Formula & Space group & Case & Theory & Remark & net magnetic moment μ [μB per atom] & lab value \\
\hline
VTe2 & - & two-dimensional crystal, two monolayers stacked with a 180° twist, tellurium above vanadium & DFT-LDA & - & 0.3 & - \\
PbSnMn3V3 & P-6m2, #187 & (1+1) SL & DFT (PBEsol) & - & 0.3 & - \\
Sn2CdMnN2P2 & P3m1, #156 & (1+1) SL & DFT (PBEsol) & - & 0.2 & - \\
ReScCaSrO6 & F-43m, #216 & (1+1) SL & DFT (PBEsol) & doubtful & 0.1 & - \\
AlFe2W & Fm-3m, #225 & - & DFT-LDA & - & 0.2 & - \\
CoPdNi & P3m1 & - & DFT (PBEsol) & - & 0.9 & - \\
Cu4CoNiSn2 & C2/m & 2 + 2 superlattice & DFT (PBEsol) & doubtful & 0.0 & - \\
NiFeMn & I4mm, #107 & - & rVV10 & not the ground state; doubtful: the run may have ended in a false, metastable or unconverged electronic or spin state & 1.2 & - \\
siderite (FeCO3) & R-3c, #167 & - & DFT (PBEsol) & - & 0.8 & - \\
CrTiN2 & P4/mmm, #123 & - & DFT (PBE) & - & 0.6 & - \\
Pb2MnSe2Te & P3m1 & - & DFT (PBEsol) & - & 0.8 & - \\
GdPtBi & F-43m & - & DFT (PBE) & - & 2.3 & saturation moment per atom = 2.167 μB (single crystal, in a saturating field, 1.4 K, high-field magnetisation) \\
CoI2 & - & sheet & DFT-LDA & - & 0.3 & - \\
MoFe & P4/mmm, #123 & (3+3) SL & DFT (PBE) & - & 1.0 & - \\
EuSrAgAuAs2 & P3m1 & 1 + 1 superlattice & rSCAN & - & 1.2 & - \\
Co4Ru & C2/m, #12 & - & r2SCAN meta-GGA & - & 1.6 & - \\
Mn2Cu2Cd2AlIn & P4mm & 1 + 1 superlattice & DFT-LDA & - & 0.7 & - \\
FeWSi2 & Amm2 & - & r²SCAN+rVV10 & - & 0.3 & - \\
Fe2PtNi & P4/mmm, #123 & (1+1) SL & LDA (VWN) & - & 1.6 & - \\
PdCuNi2Co2 & P3m1, #156 & (2+2) SL & DFT (PBE) & - & 0.8 & - \\
SbAsFeGaO6 & R3, #146 & (2+2) SL & DFT (PBE) & not the ground state & 0.5 & - \\
NiCoFeMn & Pmmm, #47 & (2+2) SL & WC & - & 1.9 & NiCoFeMn (fcc, Fm-3m): saturation moment per atom = 0.19 μB (as-cast, not at 0 K) \\
Mn2AsP & Pmc21, #26 & (3+3) SL & DFT (PBEsol) & - & 0.7 & - \\
Heusler MnCo2Sb & Fm-3m, #225 & - & DFT (PBE) & - & 1.5 & - \\
MnFeB2 & Pmn21, #31 & - & DFT (PBEsol) & - & 0.8 & MnFeB2 (alloy, Pnma): saturation moment per atom = 0.6816 μB (magnetometry) \\
ScGdO3 & P3m1, #156 & (3+3) SL & B3LYP+D3(BJ)-ATM & - & 1.4 & - \\
Ni2CuCoFe4 & P4/mmm, #123 & (1+1) SL & DFT (PBE) & - & 1.7 & - \\
Co2FeAl & P4/mmm, #123 & - & DFT (PBEsol) & - & 1.2 & Co2FeAl (L2_1 Heusler, partly disordered, Fm-3m): saturation moment per atom = 1.323 μB (SQUID magnetometry) \\
VCsBr3 & P63/mmc, #194 & - & r2SCAN meta-GGA & not the ground state & 0.6 & - \\
Sn2Cu3Mn3 & P-6m2, #187 & (1+1) SL & DFT (PBE) & - & 1.0 & - \\
Bi2MnTe4 & - & two-dimensional crystal, two monolayers in the same orientation, tellurium above tellurium & r²SCAN+rVV10 & - & 0.7 & - \\
CoO2 & - & two-dimensional crystal, two monolayers in the same orientation, oxygen above oxygen & PBE+D3(BJ) & - & 0.3 & - \\